First-principles data

DFT (r2SCAN) predicts that NiV (P4/mmm) (+1% uniaxial strain along [001]) has a lattice constant a of 2.494 Å, a lattice constant c of 3.747 Å, a density of 7.809 g/cm³, a mean distance to the nearest neighbour of 2.494 Å, a shortest distance from Ni to its first shell of neighbours of 2.494 Å and a longest distance from Ni to its first shell of neighbours of 2.573 Å.
HSE06+D3 gives Y₂H₂BrI₃ (P3m1) (P3m1 order with 20% unlike pairs) a lattice constant a of 3.937 Å, a lattice constant c of 15.46 Å, a density of 5.124 g/cm³ and a mean distance to the nearest neighbour of 2.664 Å.
DFT-PBEsol gives FeCoC (P2/m) (spins parallel) a lattice constant a of 4.299 Å, a lattice constant b of 2.827 Å, a lattice constant c of 4.396 Å, a density of 7.882 g/cm³ and a mean distance to the nearest neighbour of 1.884 Å.
hybrid DFT (HSE06) predicts that CdRb₂CsF₅ (Immm) (-2.25% biaxial strain in the (100) plane) has a lattice constant a of 4.499 Å, a lattice constant b of 6.469 Å, a lattice constant c of 12.89 Å, a density of 4.525 g/cm³, a mean distance to the nearest neighbour of 2.443 Å and a shortest distance from Rb to its first shell of neighbours of 2.685 Å.
DFT (r2SCAN) gives Cd₂As₃I (C2/c) (+2% biaxial strain in the (010) plane) a lattice constant a of 8.695 Å, a lattice constant b of 9.524 Å, a lattice constant c of 8.213 Å, a density of 5.725 g/cm³, a mean distance to the nearest neighbour of 2.621 Å and a shortest distance from Cd to its first shell of neighbours of 2.691 Å. Experimentally, Cd2As3I (C2/c) has a = 8.436, b = 9.594, c = 7.952 Å (diffraction structure refinement, on the paper's own axes).
hybrid DFT (HSE06) predicts that SnIn₂PbO₆ (R-3) (at 3 GPa) has a lattice constant a of 5.518 Å, a lattice constant c of 17.44 Å, a density of 7.056 g/cm³, a mean distance to the nearest neighbour of 2.132 Å, a shortest distance from Pb to its first shell of neighbours of 2.544 Å and a longest distance from Pb to its first shell of neighbours of 2.544 Å.
r2SCAN+D3(BJ) predicts that C₅H₁₁NO₂ (P2₁/c) (at 6 GPa) has a lattice constant a of 4.887 Å, a lattice constant b of 8.247 Å, a lattice constant c of 12.52 Å, a density of 1.577 g/cm³, a mean distance to the nearest neighbour of 1.121 Å and a shortest distance from N to its first shell of neighbours of 1.011 Å.
hybrid DFT (HSE06) predicts that Li2PbSnS2Se2 (P2) has a lattice constant a of 6.810 Å, a lattice constant b of 6.866 Å, a lattice constant c of 8.221 Å, a density of 4.855 g/cm³, a mean distance to the nearest neighbour of 2.507 Å and a β of the conventional cell of 90.19 °.
DFT-PBEsol predicts that Ga₆Co₅V (Immm) (+1% biaxial strain in the (010) plane) has a lattice constant a of 4.074 Å, a lattice constant b of 5.771 Å, a lattice constant c of 12.23 Å, a density of 8.824 g/cm³, a mean distance to the nearest neighbour of 2.465 Å and a shortest distance from V to its first shell of neighbours of 2.544 Å.
hybrid DFT (HSE06) predicts that MgCaRb₂Sb₂ (P-4m2) (-1% uniaxial strain along [001]) has a lattice constant a of 5.131 Å, a lattice constant c of 8.511 Å, a density of 3.549 g/cm³, a mean distance to the nearest neighbour of 3.308 Å, a shortest distance from Mg to its first shell of neighbours of 3.061 Å and a longest distance from Mg to its first shell of neighbours of 3.061 Å.
DFT (r2SCAN) predicts that Sn₃Pb₄S₇ (Imm2) has a lattice constant a of 4.175 Å, a lattice constant b of 5.911 Å, a lattice constant c of 29.25 Å, a density of 6.483 g/cm³, a mean distance to the nearest neighbour of 2.925 Å and a shortest distance from Pb to its first shell of neighbours of 2.952 Å.
hybrid DFT (HSE06) gives Ga₂MgSSe₃ (P1) (+2% uniaxial strain along [001]) a lattice constant a of 5.642 Å, a lattice constant b of 5.721 Å, a lattice constant c of 6.797 Å, a density of 4.097 g/cm³, a mean distance to the nearest neighbour of 2.375 Å and a longest distance from Ga to its first shell of neighbours of 2.425 Å.